With MACE-MPA-0 (machine-learned potential), we obtain for SrCaO2 (R-3m) (remark: without LO-TO splitting) a highest zone-center phonon frequency of 429 cm⁻¹.
Calculations on gamma-CuI (F-43m) with PET-OMat-S (machine-learned potential) (remark: without LO-TO splitting) yield a highest zone-center phonon frequency of 123 cm⁻¹. Experiment gives CuI (F-43m) a highest zone-centre phonon of 133 cm⁻¹ (single crystal, 80 K, Raman).
Calculations on hcp Ag (+1% uniaxial deformation along [0001], cell otherwise fixed) with PET-OMAD-S (machine-learned potential) (remark: without LO-TO splitting) yield a highest zone-center phonon frequency of 166 cm⁻¹.
With MACE-MPA-0 (machine-learned potential), we obtain for hcp Zr (ε_biax = +2% in the (10-10) plane) (remark: without LO-TO splitting) a highest zone-center phonon frequency of 92 cm⁻¹.
With MACE-MPA-0 (machine-learned potential), we obtain for rhombohedral HfTiC (hafnium titanium carbide) (R3m) (remark: without LO-TO splitting) a highest zone-center phonon frequency of 466 cm⁻¹.
Calculations on rhombohedral ordered LiTa0.5Nb0.5O3 (R3) (at 8 GPa) with r2SCAN (remark: without LO-TO splitting) yield a highest zone-center phonon frequency of 926 cm⁻¹.
Calculations on zinc-blende ZnS with PET-MAD-S 1.6 (machine-learned potential) (remark: without LO-TO splitting) yield a highest zone-center phonon frequency of 277 cm⁻¹. As measured, it has a highest zone-centre phonon of 277 cm⁻¹ (Raman scattering at room temperature).
With PBE+D3, we obtain for cuprite (Cu2O) (uniaxial strain ∥ [111]: -1.5%) (remark: without LO-TO splitting) a highest zone-center phonon frequency of 629 cm⁻¹. When unstrained Cu2O (cuprite, Pn-3m) is measured, the highest zone-centre phonon is 605 cm⁻¹ (single crystal, infrared reflectance with Kramers-Kronig transformation).
Calculations on trigonal ordered In0.25Al0.75N (P3m1) (lattice parameters set to InGa3N4 values) with PET-MAD-S 1.6 (machine-learned potential) (remark: without LO-TO splitting) yield a highest zone-center phonon frequency of 769 cm⁻¹.
Calculations on hexagonal-diamond Ge (P63/mmc) (+1% uniaxial strain along [11-20]) with PBEsol (remark: without LO-TO splitting) yield a highest zone-center phonon frequency of 287 cm⁻¹. Experiment gives unstrained Ge (4-layer polytype, P63/mmc) a highest zone-centre phonon of 299 cm⁻¹ (powder, Raman).
Calculations on a 2D sheet of MgI2 (magnesium iodide) (uniaxially strained in-plane by +0.8%, normal to a shortest lattice vector) with vdW-DF-cx (remark: without LO-TO splitting) yield a highest zone-center phonon frequency of 302 cm⁻¹.
With PBEsol, we obtain for VC (P-6m2) (+2% biaxial strain in the (0001) plane, other dimensions held) (remark: without LO-TO splitting) a highest zone-center phonon frequency of 497 cm⁻¹.
Calculations on wurtzite BN with PET-OMAD-S (machine-learned potential) (remark: without LO-TO splitting) yield a highest zone-center phonon frequency of 1130 cm⁻¹. Experiment gives BN (hexagonal, AA' stacking, P63/mmc) a highest zone-centre phonon of 1366 cm⁻¹ (Raman spectroscopy).
With GFN1-xTB (tight binding), we obtain for trigonal Ge2Si9C (P3m1) (remark: without LO-TO splitting) a highest zone-center phonon frequency of 644 cm⁻¹.
With MACE-MPA-0+D3(BJ) (machine-learned potential), we obtain for InCuP2O6 (C2) (remark: without LO-TO splitting) a highest zone-center phonon frequency of 1006 cm⁻¹.
Calculations on tetragonal Mn3FePt12 intermetallic (P4/mmm) with PET-OMat-S (machine-learned potential) (remark: without LO-TO splitting) yield a highest zone-center phonon frequency of 202 cm⁻¹.
Calculations on wurtzite Si0.5Ge0.5 (P6_3mc) (+2.4% uniaxial deformation along [11-20], cell otherwise fixed) with LDA (remark: without LO-TO splitting) yield a highest zone-center phonon frequency of 407 cm⁻¹. In experiments on Si0.5Ge0.5 (diamond-type random alloy, Fd-3m), the highest zone-centre phonon is 490 cm⁻¹ (film, 300 K, Raman scattering).
With r2SCAN, we obtain for cristobalite-type BPO4 (I-4) (-0.5% uniaxial strain along [110]) (remark: without LO-TO splitting) a highest zone-center phonon frequency of 1127 cm⁻¹.
Calculations on tetragonal Pb3VO5 (lead vanadium oxide) (I4/mcm) with SevenNet-l3i5 (machine-learned potential) (remark: doubtful: it relaxed to a cell whose proportions differ from the given one's by over 8%; without LO-TO splitting) yield a highest zone-center phonon frequency of 639 cm⁻¹.
With PET-OMat-S (machine-learned potential), we obtain for trigonal ZnPb2STe2 (P3m1) (remark: without LO-TO splitting) a highest zone-center phonon frequency of 217 cm⁻¹.
Calculations on cubic Li2PtGa intermetallic (F-43m) with MACE-MPA-0 (machine-learned potential) (remark: without LO-TO splitting) yield a highest zone-center phonon frequency of 393 cm⁻¹.
With SevenNet-l3i5 (machine-learned potential), we obtain for ZnIn2SiO6 (R-3) (remark: without LO-TO splitting) a highest zone-center phonon frequency of 696 cm⁻¹.
Calculations on trigonal Cd2MgS2Se (P3m1) (ε_biax = -2.4% in the (11-20) plane) with MACE-MPA-0 (machine-learned potential) (remark: without LO-TO splitting) yield a highest zone-center phonon frequency of 335 cm⁻¹.
With PBEsol, we obtain for a 2D sheet of ordered AlSe0.5S0.5 (lattice parameters set to Ga2SeS values) (remark: without LO-TO splitting) a highest zone-center phonon frequency of 471 cm⁻¹.
With r2SCAN, we obtain for Sr2Ca2As2O (Imm2) (on the lattice of Sr2Ca2Sb2O) (remark: without LO-TO splitting) a highest zone-center phonon frequency of 344 cm⁻¹.
Calculations on orthorhombic WTiSi2 (tungsten titanium silicide) (Pmc2_1) with SevenNet-0 (machine-learned potential) (remark: without LO-TO splitting) yield a highest zone-center phonon frequency of 391 cm⁻¹.
Calculations on D022 Al3Ta (I4/mmm) with vdW-DF-C09 (remark: without LO-TO splitting) yield a highest zone-center phonon frequency of 366 cm⁻¹.
Calculations on wurtzite BP (P6_3mc) with GFN1-xTB (tight binding) (remark: without LO-TO splitting) yield a highest zone-center phonon frequency of 789 cm⁻¹. Experiment gives BP (zinc blende, F-43m) a highest zone-centre phonon of 794 cm⁻¹ (300 K, Raman scattering).
Calculations on tetragonal Ba2SrZr3O9 (barium strontium zirconium oxide) (P4/mmm) with MACE-MPA-0 (machine-learned potential) (remark: without LO-TO splitting) yield a highest zone-center phonon frequency of 775 cm⁻¹.
Calculations on Ba2FeNbO6 (P4/mmm) with MACE-MPA-0 (machine-learned potential) (remark: not the ground state; without LO-TO splitting) yield a highest zone-center phonon frequency of 637 cm⁻¹.
Calculations on orthorhombic SrPbTi2O6 (strontium lead titanium oxide) (Pmm2) (+1.5% shear, axes [001] and [100]) with r2SCAN (remark: without LO-TO splitting) yield a highest zone-center phonon frequency of 723 cm⁻¹.
Calculations on wurtzite CdSe (P6_3mc) with SevenNet-0+D3(BJ) (machine-learned potential) (remark: without LO-TO splitting) yield a highest zone-center phonon frequency of 181 cm⁻¹.